CdAu2SiTe4 (I-42m, #121)
functional: PET-MAD-S 1.6 (machine-learned potential)
volume: 30.8 Å³ per atom

In5IrYb (P4/mmm, #123)
functional: LAK
volume: 24.1 Å³ per atom
expt.: volume = 22.57 Å³/atom (diffraction)

InAl (Fdd2, #43)
functional: GGA-PBEsol
volume: 21.3 Å³ per atom

BaLa5S8 (I-4)
functional: GGA-PBEsol
volume: 23.6 Å³ per atom

ZrSnTe4 (Imm2)
functional: r2SCAN+rVV10
volume: 30.4 Å³ per atom

IrCu4Ag (P3m1)
functional: BEEF-vdW
volume: 13.9 Å³ per atom

Co3Pd2Ge3 (P3m1)
functional: GGA-PBEsol
volume: 13.2 Å³ per atom

C7H9N (C2/c), at 3 GPa
functional: rVV10
volume: 7.5 Å³ per atom
expt.: C7H9N (C2/c) at ambient pressure: volume = 9.41 Å³/atom (150 K, diffraction)

Li2AgAuSb4 (P1)
functional: r²SCAN
volume: 25.7 Å³ per atom

Pt2W2S3Se5 (Pm, #6)
functional: DFT-LDA
volume: 18.9 Å³ per atom

Y4As3Bi (Cmmm)
functional: r²SCAN
volume: 26.3 Å³ per atom

Ga3AsTe3 (R3m), at 6 GPa
functional: PET-OMAD-S (machine-learned potential)
volume: 21.6 Å³ per atom

Zn4MgS3Se2 (R3m, #160)
functional: MACE-MPA-0 (machine-learned potential)
volume: 22.2 Å³ per atom

BiNaS2 (R3m, #160), R3m atomic arrangement with 40% mixed pairs
functional: GGA-PBEsol
volume: 23.9 Å³ per atom

BiZn2CdSb (P-3m1, #164), biaxial ε∥ = -1.5%, (0001) plane
functional: PET-OMAD-S (machine-learned potential)
volume: 24.0 Å³ per atom

BiPOS2 (P4/nmm, #129)
functional: BEEF-vdW
volume: 19.1 Å³ per atom

InCr (P4/nmm, #129)
functional: MACE-MPA-0 (machine-learned potential)
remark: not the ground state
volume: 18.7 Å³ per atom

Pb3P2Se6 (P-3), +1% uniaxial strain along [1-100]
functional: r²SCAN
volume: 28.9 Å³ per atom

LaLuAsBi (R3m, #160), biaxial ε∥ = +1.5%, (0001) plane
functional: PET-OMAD-S (machine-learned potential)
volume: 29.1 Å³ per atom

BaPd2Ga (R-3m), -1% biaxial strain in the (0001) plane
functional: MACE-MPA-0 (machine-learned potential)
volume: 23.9 Å³ per atom

Sn4Te3SeH4I4 (R3m, #160)
functional: rVV10
volume: 27.4 Å³ per atom

AlAu2 (C2/c, #15)
functional: r²SCAN
volume: 16.8 Å³ per atom

MoTiS4 (P-6m2, #187), biaxial ε∥ = -1%, (0001) plane
functional: GFN1-xTB (tight binding)
remark: doubtful: it relaxed to a cell whose proportions differ from the given one's by over 8%
volume: 17.3 Å³ per atom

C2H6Cl2SO (P2_1, #4), under 4 GPa pressure
functional: PBEsol+D3
volume: 9.9 Å³ per atom